{"formula": "H₄MnAs₃NS₆", "sg": "R3, no. 146", "xc": "PBE0", "computed largest energy gap near the Fermi level [eV]": 3.505, "computed energy separation between the highest filled and lowest empty states [eV]": 3.505, "largest local magnetic moment (spin contribution) [Bohr magnetons]": 4.497, "experiment": "band gap 2.08 eV (optical absorption edge)"}
{"formula": "Zr₅C₂N₃", "sg": "I4/mmm, no. 139", "case": "neutral nitrogen vacancy defect (site 1 of 2), 50-atom cell", "xc": "r2SCAN meta-GGA", "N(E) within ~0.4 eV of E_F [states/eV per atom]": 0.257}
{"formula": "AuAg₂GeSe₄", "sg": "I4̄, no. 82", "case": "neutral interstitial helium atom, 32-atom cell", "xc": "SG4", "N(E) within ~0.4 eV of E_F [states/eV per atom]": 0.478}
{"formula": "Hg₄Zn₆SeSTe₈", "sg": "Cm, no. 8", "xc": "HSE06 hybrid DFT", "computed bandgap [eV]": 0.43}
{"formula": "PtS", "sg": "P42/m", "case": "Ir substituting for Pt (site 1 of 3), 1 in 16", "xc": "HSE06 hybrid DFT", "substitution energy E_sub [eV]": 1.40}
{"formula": "rutile GeO2", "sg": "P42/mnm", "case": "Ir substituting for Ge, 1 in 8", "xc": "optB88-vdW", "net spin magnetic moment per cell [Bohr magnetons]": 1.031, "largest local magnetic moment (spin contribution) [Bohr magnetons]": 0.588}
{"formula": "CsRbLa2O4", "sg": "P-6m2", "xc": "HSE06 hybrid DFT", "cell volume per atom [A^3/atom]": 20.4}
{"formula": "chalcopyrite CdGeP2", "sg": "I-42d", "case": "Co substituting for Cd, 1 in 10", "xc": "vdW-DF-C09", "net spin magnetic moment per cell [Bohr magnetons]": 3, "largest local magnetic moment (spin contribution) [Bohr magnetons]": 2.002}
{"formula": "CaSb₂F₁₂", "case": "neutral fluorine vacancy defect (site 1 of 6) in a sheet, 30-atom cell, from the pure elements", "xc": "HSE06 hybrid DFT", "remark": "doubtful: it includes the strain energy of another functional's geometry", "formation energy [eV]": 3.83}
{"formula": "CuSn₂As₃", "sg": "Cc, no. 9", "xc": "r2SCAN meta-GGA", "lattice parameter a [angstrom]": 7.213, "b lattice parameter [angstrom]": 12.50, "lattice constant c [angstrom]": 7.224}
{"formula": "KBa₂BiO₅", "sg": "Immm, no. 71", "xc": "DD-RSH-CAM", "computed largest energy gap near the Fermi level [eV]": 4.487, "computed energy separation between the highest filled and lowest empty states [eV]": 4.487}
{"formula": "FePt₄Zn(110) slab", "sg": "P4/mmm, no. 123", "case": "7.7 Å film", "xc": "PBEsol+DMFT", "largest lasting magnetic moment of any d shell in the paramagnetic regime [Bohr magnetons]": 2.976, "maximum instantaneous local moment of a d shell [Bohr magnetons]": 3.111}
{"formula": "PdIn₂", "sg": "Fddd, no. 70", "xc": "HSE06 hybrid DFT", "computed bandgap [eV]": 0.00}
{"formula": "NiCuAl₂(110) slab", "sg": "Fm3̄m, no. 225", "case": "6.2 Å film", "xc": "DFT (PBEsol)", "remark": "doubtful", "N(E) within ~0.2 eV of E_F [states/eV per atom]": 0.442}
{"formula": "Ba₂Pd₄AuGe₃", "sg": "P4̄m2, no. 115", "case": "copper on the gold site, 1 in 4", "xc": "r2SCAN meta-GGA", "substitution energy E_sub [eV]": 0.46}
{"formula": "ZrCuGe", "sg": "P4/nmm, no. 129", "case": "platinum on the copper site, 1 in 8", "xc": "r2SCAN+rVV10", "N(E) within ~0.4 eV of E_F [states/eV per atom]": 0.375}
{"formula": "Sr3CaHf4O12", "sg": "Pm", "case": "Sc substituting for Hf (site 2 of 2), 1 in 8", "xc": "r2SCANh", "computed largest energy gap near the Fermi level [eV]": 5.336, "computed energy separation between the highest filled and lowest empty states [eV]": 0.000, "net spin magnetic moment per cell [Bohr magnetons]": 1, "largest local magnetic moment (spin contribution) [Bohr magnetons]": 0.158}
{"formula": "Ge₇Si₄C", "sg": "Cm, no. 8", "case": "neutral silicon vacancy defect (site 3 of 4), 36-atom cell", "xc": "DFT (PBEsol)", "N(E) within ~0.4 eV of E_F [states/eV per atom]": 0.181}
{"formula": "Pb₄O₂SBr₂(010) slab", "sg": "C2/m, no. 12", "case": "6.1 Å film", "xc": "HISS", "computed direct band gap [eV]": 2.467}
{"formula": "LiMgCl2Br", "sg": "P21/m", "case": "(010) surface, 11.3 Å film", "xc": "WC", "remark": "doubtful: it includes the strain energy of another functional's geometry", "surface energy γ [J m⁻²]": 0.30}
{"formula": "Ca2Pd4InSn", "sg": "P-3m1", "case": "(10-10) surface, 3.9 Å film", "xc": "rMS-RPBEl", "remark": "doubtful: it includes the strain energy of another functional's geometry", "surface energy γ [J m⁻²]": 1.13}
{"formula": "RhPdBi₄(101) slab", "sg": "P4/mmm, no. 123", "case": "3.9 Å film", "xc": "r2SCAN meta-GGA", "average distance from each atom to its closest neighbor [angstrom]": 2.857, "extent of the slab's atomic coordinates along the surface normal [angstrom]": 1.858, "shortest nearest-neighbor distance [angstrom]": 2.824}
{"formula": "ZrTiGe(001) slab", "sg": "I4/mmm, no. 139", "case": "22.3 Å film", "xc": "optB88-vdW", "remark": "doubtful: it includes the strain energy of another functional's geometry", "surface energy γ [J m⁻²]": 1.87}
{"formula": "CaTl2I4", "sg": "C2/m", "case": "(100) surface, 19.6 Å film", "xc": "HSE06 hybrid DFT", "remark": "doubtful: the cells may differ in a second way, such as a distortion that only some of them made, so their differences needn't come from the stated change", "ionization potential [eV]": 6.35}